First-principles data

Calculations on YbB6 (Pm-3m) with PBEsol yield a net spin moment of 0.0 Bohr magnetons per atom.
Experimentally, CdCr2S4 (Fd-3m) has a net moment of 0.857 μB/atom (at 2 K, by SQUID magnetometry, on a single crystal). With BEEF-vdW, we obtain for spinel CdCr₂S₄ (Fd3̄m, cubic) a net spin moment of 0.9 Bohr magnetons per atom.